Calculated properties

Pt₂SrO₆ (#162); r²SCAN; cell volume per atom: 14 Å^3/atom
Sr2OTe (P4/nmm); AFQMC on cohesion (against r2SCAN+rVV10); AFQMC correction to the cohesive energy: -0.26 eV atom⁻¹
ZrTl₂Se₃ (#11); HSE; computed direct band gap: 1.04 eV; computed SOC-corrected band gap: 0.96 eV
Rh₅CaP₃ (130) (#63); r²SCAN; surface energy per unit area: 1.4 J m⁻²
CdNi₄Gd (#216); r²SCAN; E_form: -0.3 eV atom⁻¹
elpasolite GaKRb₂F₆ (#225); r²SCAN; D_calc: 3.85 g/cm³; decomposition energy (negative if stable): -16 meV/atom; crystal binding energy relative to isolated atoms: 4.11 eV atom⁻¹
MnGaSi (I4/mmm), (001) surface, no spin; r²SCAN; surface energy per unit area: 1.0 J m⁻²
scheelite scandium orthovanadate; the RPA on formation and cohesion (on r2SCAN's orbitals); ACFDT-RPA formation energy: -3.00 eV atom⁻¹
Lu₂PbS₄ (#62), element: Pb; r2SCAN, harmonic; minimum optical phonon frequency at q = 0 (r2SCAN, imaginary given as negative): 17 cm^-1; highest optical phonon frequency at the Gamma point calculated with r2SCAN without LO/TO splitting: 342 cm^-1; r2SCAN frequency of the softest cell-doubling mode (imaginary shown as negative): 15 cm^-1; r2SCAN most negative phonon frequency (0 if no imaginary modes): 0 cm^-1; upper limit of the r2SCAN phonon spectrum: 345 cm^-1; avg. phonon freq. (DFT, r2SCAN): 165 cm^-1
NaCl-type lanthanum mononitride; r²SCAN; bulk modulus B_0: 132 GPa; vs measured: bulk modulus 135.5 GPa (powder, high-pressure XRD)
MoRu2 (Cmcm); r²SCAN; D_calc: 11.63 g/cm³; decomposition energy (negative if stable): 79 meV/atom; crystal binding energy relative to isolated atoms: 6.04 eV atom⁻¹; density of states at the Fermi level: 0.95 per eV per atom
Ca2PdGa3 (Imm2), no spin; r²SCAN; cell volume per atom: 22 Å^3/atom
Ni₃Co₄ (#139); r²SCAN; net magnetic moment μ: 1.4 μB/atom
Fe₁₁MoSm (#44); r2SCAN+DMFT at 600 K with a fixed double counting, paramagnetic (remark: 4f levels left out; 4f moments left out); DMFT-calculated electronic gap of the paramagnet: 0.0 eV; largest DMFT instantaneous on-site magnetic moment (z component): 2.36 Bohr magnetons; DMFT long-time local moment along one axis in the paramagnetic state, maximum over sites: 1.70 Bohr magnetons
orthorhombic lanthanum yttriate (#62); r2SCAN+U; shear modulus G: 65 GPa; tensile modulus: 170 GPa
D022 Ga₃Ta (110); r²SCAN; surface energy per unit area: 1.3 J m⁻²
sphalerite-type cadmium(II) selenide; r²SCAN; D_calc: 5.51 g/cm³; crystal binding energy relative to isolated atoms: 2.56 eV atom⁻¹; vs measured: density 5.66 g/cm³ (zinc blende); CdSe (P63mc): cohesive energy 2.46 eV per atom (Born-Haber cycle)
LaNiPt3B (P6/mmm); r²SCAN; E_form: -0.8 eV atom⁻¹
Pt₈LaCaB₂ (#191); r²SCAN; upper edge of the occupied d band: -0.79 eV
IrMn₂ (#63); r²SCAN; D_calc: 12.10 g/cm³; decomposition energy (negative if stable): -9 meV/atom; crystal binding energy relative to isolated atoms: 4.94 eV atom⁻¹; density of states at the Fermi level: 0.45 per eV per atom
FeSiB (#63), double counting: fixed, bands: pbesol, kelvin: 600; PBEsol+DMFT at 600 K with a fixed double counting, paramagnetic; DMFT-calculated electronic gap of the paramagnet: 0.0 eV; DFT+DMFT mass enhancement factor: 1.76; DMFT electronic specific heat coefficient per formula unit: 11.9 mJ/(mol K²); DMFT long-time local moment along one axis in the paramagnetic state, maximum over sites: 0.62 Bohr magnetons; largest DMFT instantaneous on-site magnetic moment (z component): 1.80 Bohr magnetons
MnLi₃SbO₆ (#5); r2SCAN+U; bulk modulus B_0: 99 GPa
Ca₂As (#139); r²SCAN; shear modulus G: 35 GPa; tensile modulus: 81 GPa
ScAu2In (Fm-3m), (211) surface; r²SCAN; vacuum work function: 4.0 eV